Simulation summary

1. tetragonal germanium dioxide, [110], [001] shear strain component = +4.5%: GW (G₀W₀@PBEsol) theoretical VBM–CBM gap 3.1 eV [experiment: unstrained GeO2 (rutile, P42/mnm): band gap = 4.6 eV (single crystal, spectroscopic ellipsometry)]